* monoclinic Li$_{11}$Nb$_{4}$O$_{16}$ in #8: DFT-r2SCAN density 3.88 g/cm³, cohesive energy 5.40 eV/atom
* delafossite CuAlO$_{2}$ in #166, H in an interstitial position: the study of a defect in HSE06 (with r2SCAN's lattice and size correction) defect's donor level by HSE06, below the conduction-band bottom 2.73 eV, defect's acceptor level by HSE06, above the valence-band top 2.26 eV, defect's deepest level by HSE06, from the nearer band edge 1.24 eV, formation energy of interstitial H⁺ at the valence-band top, from H2 gas, by HSE06 1.31 eV
* monoclinic Co$_{2}$P$_{2}$O$_{7}$ in #14, neutral O vacancy defect, μ_O at the O-rich limit: r2SCAN+U formation energy 4.2 eV
* orthorhombic MgNi$_{4}$Th$_{6}$N$_{11}$ in #71: r2SCAN+rVV10 formation energy -1.3 eV/atom
* cubic Pt$_{3}$Si$_{7}$ in #229: DFT-r2SCAN volume 16 Å³/atom
* tetragonal Pd$_{9}$Zn$_{8}$Si$_{2}$ in #123: DFT-r2SCAN shear modulus 48 GPa, Young's modulus 130 GPa
* triclinic Li$_{16}$Zn$_{8}$Al$_{16}$Se$_{37}$S$_{2}$ in #1: DFT-HSE06 calculated band gap 3.2 eV
* Rb2Sn2O3 in I213: r2SCAN+rVV10 volume 22 Å³/atom; vs measured: Rb2Sn2O3 (R-3m): volume = 23.07 Å³/atom (diffraction)
* monoclinic Li$_{2}$AgGaSiS$_{5}$ in #4: DFT-HSE06 calculated least direct gap 3.69 eV, density 3.09 g/cm³, energy above competing phases -2 meV/atom
* ScGa2Al in P-3m1, (0001) surface, slab: large: RPBE adsorption energy of H by RPBE 0.10 eV, adsorption energy of CO by RPBE -0.75 eV, adsorption energy of H less that of CO by RPBE 0.85 eV
* RbAuSe3 in C2/c: r2SCAN+rVV10 bulk modulus 20 GPa
* cubic ErAs in #225: DFT-r2SCAN bulk modulus 86 GPa
* orthorhombic ThO(CO$_{3}$) in #51: r2SCAN+rVV10 net magnetic moment 0.0 μB/atom
* orthorhombic Li$_{3}$Ba$_{3}$YSc$_{2}$O$_{9}$ in #20: DFT-HSE06 calculated band gap 4.4 eV
* monoclinic Cs$_{4}$Sn$_{2}$Te$_{7}$ in #5: r2SCAN+rVV10 formation energy -0.8 eV/atom
* BeAlF5 in Pnma: DFT-r2SCAN formation energy -3.7 eV/atom
* tetragonal LiBaGa$_{2}$AlN$_{4}$ in #84: TASK calculated excess of the least direct gap over the band gap in TASK 0.00 eV
* hexagonal BeTe(21-30) surface in #186: r2SCAN+rVV10 surface energy 0.6 J/m2
* tetragonal La$_{2}$HfN$_{3}$ in #129: DFT-r2SCAN density 7.99 g/cm³, energy above competing phases 51 meV/atom, cohesive energy 6.41 eV/atom, states at Fermi level 0.23 per eV per atom
* monoclinic MgMo$_{2}$O$_{7}$ in #15: DFT-r2SCAN calculated band gap 4.1 eV
* monoclinic MnFeSi$_{2}$ in #4: DFT-r2SCAN volume 11 Å³/atom
* cubic HfTe$_{2}$ in #227: optB86b-vdW density 7.87 g/cm³, energy above competing phases 27 meV/atom, states at Fermi level 0.13 per eV per atom
* Ge in R-3m: DFT-HSE06 calculated band gap 0.0 eV
* tetragonal Pd2USe4 in I4_1/a: DFT-r2SCAN net magnetic moment 0.3 μB/atom